formula	space group	system	method	remark	result	experiment
CaAl3GeS5	#164	-	DFT-r2SCAN	-	theoretical density 2.59 g/cm³; E_hull (compound itself excluded from the hull) 101 meV atom⁻¹; cohesive energy E_c 4.42 eV per atom	-
La2AuN2Br	#65	-	DFT-r2SCAN	-	cell volume per atom 21.3 Å3/atom	-
gallium niobium bromide (GaNbBr8)	#63	spin polarisation off	r2SCAN+rVV10	-	cell volume per atom 31.6 Å3/atom	-
Li7O2Br3	#65	-	DFT-PBE	-	cell volume per atom 15.2 Å3/atom	Li7O2Br3 (I4/mmm): volume 14.66 Å³/atom (diffraction)
alpha-LiAlO2	-	-	r2SCAN+rVV10	-	magnetic moment 0.00 μB/atom	-
sodium chromium oxide (Na2CrO3)	#70	-	DFT-r2SCAN	-	E_form -2.02 eV per atom	-
thorium boride (ThB6)	#221	spin polarisation off	DFT-PBE	-	cell volume per atom 9.9 Å3/atom	ThB6 (Pm-3m): volume 9.94 Å³/atom (diffraction)
calcium tin fluoride (CaSn2F6)	#2	-	DFT-HSE06	-	calculated band gap E_g 4.30 eV	-
ErRh2Zn intermetallic	#225	-	DFT-r2SCAN	-	theoretical density 11.33 g/cm³; E_hull (compound itself excluded from the hull) 23 meV atom⁻¹; DOS(E_F) 0.51 per eV per atom	-
scandium beryllium germanide (Sc4Be3Ge4)	#160	-	DFT-r2SCAN	-	E_form -0.67 eV per atom	-
KTaO2(TeO3)	#12	-	DFT-r2SCAN	-	calculated band gap E_g 2.96 eV	-
iron iodide (FeI3)	#193	-	r2SCAN+rVV10	-	maximum local magnetic moment 3.78 μ_B; magnetic polarization J 0.00 T; E(lowest non-FM order) − E(FM) -40.6 meV per magnetic atom	-
barium rhodium oxide (BaRhO3)	#194	-	DFT-r2SCAN	-	cell volume per atom 14.3 Å3/atom	-
Al3BO6	#2	-	DFT-r2SCAN	-	cell volume per atom 8.2 Å3/atom	-
mercury vanadium sulfide (HgVS2)	#13	-	DFT-r2SCAN	-	cell volume per atom 21.2 Å3/atom	-
lanthanum manganese aluminum oxide (La2MnAlO6)	#14	-	r2SCAN+U	the magnetic order is undecided	magnetic moment 0.40 μB/atom	-
lithium iron fluoride (Li2FeF4)	#12	-	r2SCAN+U	the magnetic order is undecided	maximum local magnetic moment 3.42 μ_B; magnetic polarization J 0.62 T; E(lowest non-FM order) − E(FM) -0.2 meV per magnetic atom	-
barium beryllium sulfide (Ba3BeS4)	#217	-	DFT-PBE	-	calculated direct band gap 2.26 eV	-
Ag2SnBr6	R-3	-	vdW-DF3-opt2	-	E_form -0.50 eV per atom	-
rubidium europium oxide (RbEuO2)	#166	-	DFT-r2SCAN	-	cell volume per atom 18.0 Å3/atom	volume 17.98 Å³/atom (diffraction)
Rb2S	P42/mnm	-	r2SCAN+rVV10	-	cell volume per atom 46.3 Å3/atom	Rb2S (Fm-3m): volume 37.31 Å³/atom (diffraction)
KRh2SbO6	#148	temperature: 300	Boltzmann equation in PET-MAD, on a structure that the potential relaxed and DFT didn't	-	proportion of lattice thermal conductivity due to interband phonon tunnelling at 300 K (Boltzmann transport, machine-learned interatomic potential) 3 %; fractional four-phonon scattering rate Γ_4/Γ_tot of heat-carrying phonons at 300 K from the Boltzmann transport equation (BTE) using an ML interatomic potential 8 %; Λ at κ_cum/κ_L = 0.5 (MLP-based phonon BTE, 300 K) 20.7 nm	-
Bi4GeTe7	#164	-	r2SCAN+rVV10	-	magnetic moment 0.00 μB/atom	-
orthorhombic CsMgH3	-	-	DFT-r2SCAN	-	magnetic moment 0.00 μB/atom	-